Simulation summary

Q: What does r2SCAN shifted to the HSE06 gap give for rhombohedral YOF (R-3m)?
A: The zero-frequency electronic refractive index is 1.77, the electronic dielectric constant is 3.13, the refractive index at 589 nm is 1.79, the static electronic birefringence is 0.026, the Δn at 589 nm is 0.027 and the Abbe number is 60.
Measurements on YOF (orthorhombic) find a refractive index of 1.76 (at 589 nm).

Task: estimate the r2SCAN shifted to the HSE06 gap result for Sr2NpO5 (C2/c).
Answer: zero-frequency electronic refractive index 1.92, electronic dielectric constant 3.67, refractive index at 589 nm 1.95, static electronic birefringence 0.107, Δn at 589 nm 0.108 and Abbe number 35

Task: estimate the r2SCAN shifted to the HSE06 gap result for Sr2MgO2Cl2 (I4/mmm).
Answer: zero-frequency electronic refractive index 1.78, electronic dielectric constant 3.18, refractive index at 589 nm 1.80, static electronic birefringence 0.046, Δn at 589 nm 0.050 and Abbe number 50

Task: estimate the r2SCAN+rVV10 shifted to the HSE06 gap result for C4H6CaN6O8P2 (P21/c).
Answer: zero-frequency electronic refractive index 1.62, electronic dielectric constant 2.61, refractive index at 589 nm 1.63, static electronic birefringence 0.094, Δn at 589 nm 0.099 and Abbe number 50

Task: estimate the r2SCAN shifted to the HSE06 gap + spin-orbit coupling result for Ba2OAtF (C2/m).
Answer: zero-frequency electronic refractive index 1.93, electronic dielectric constant 3.72, refractive index at 589 nm 1.99, static electronic birefringence 0.042, Δn at 589 nm 0.054 and Abbe number 21

Q: What does r2SCAN+rVV10 shifted to the HSE06 gap give for gamma-aluminium oxyhydroxide (Cmc21)?
A: The zero-frequency electronic refractive index is 1.62, the electronic dielectric constant is 2.64, the refractive index at 589 nm is 1.63, the static electronic birefringence is 0.024, the Δn at 589 nm is 0.024 and the Abbe number is 95.
In the lab, AlO(OH) (Cmc21) shows a refractive index of 1.661 (at 589 nm, greatest principal value, optical mineralogy). In the lab, AlO(OH) (diaspore, Pnma) shows a size of the birefringence of 0.048 (single crystal, at 589 nm).

Task: estimate the r2SCAN+rVV10 shifted to the HSE06 gap result for tetragonal Cs2HgO2 (I4/mmm).
Answer: zero-frequency electronic refractive index 1.84, electronic dielectric constant 3.39, refractive index at 589 nm 1.89, static electronic birefringence 0.302, Δn at 589 nm 0.353 and Abbe number 23

Q: What does r2SCAN+U shifted to the HSE06 gap give for Ba2CoNbO6 (I4/mmm)?
A: The zero-frequency electronic refractive index is 2.30, the electronic dielectric constant is 5.30, the refractive index at 589 nm is 2.46, the static electronic birefringence is 0.167, the Δn at 589 nm is 0.298 and the energy at which direct absorption first reaches 1 per micrometre is 2.66 eV.

Task: estimate the r2SCAN+rVV10 shifted to the HSE06 gap result for rock-salt KBr (Fm-3m).
Answer: zero-frequency electronic refractive index 1.61, electronic dielectric constant 2.59, refractive index at 589 nm 1.63, Abbe number 39, energy at which direct absorption first reaches 1 per micrometre 5.69 eV and calculated absorption onset energy minus bandgap 0.01 eV
Measurements on it find a refractive index of 1.53 and an electronic permittivity of 2.35 (290 K).

Task: estimate the r2SCAN+rVV10 shifted to the HSE06 gap result for LiInAl2Cl8 (P-3m1).
Answer: zero-frequency electronic refractive index 1.68, electronic dielectric constant 2.83, refractive index at 589 nm 1.71, static electronic birefringence 0.022, Δn at 589 nm 0.022 and Abbe number 32

Task: estimate the r2SCAN+rVV10 shifted to the HSE06 gap result for tetragonal Cs2Hg2CrBr4 (I4/mmm).
Answer: zero-frequency electronic refractive index 2.10, electronic dielectric constant 4.43, refractive index at 589 nm 2.32, static electronic birefringence 0.277, Δn at 589 nm 0.571 and energy at which direct absorption first reaches 1 per micrometre 2.32 eV

Task: estimate the r2SCAN shifted to the HSE06 gap result for cubic K2BiIO6 (Fm-3m).
Answer: zero-frequency electronic refractive index 2.07, electronic dielectric constant 4.30, refractive index at 589 nm 2.16, energy at which direct absorption first reaches 1 per micrometre 3.49 eV, calculated absorption onset energy minus bandgap 1.33 eV and energy at which direct absorption first reaches 10 per micrometre 3.88 eV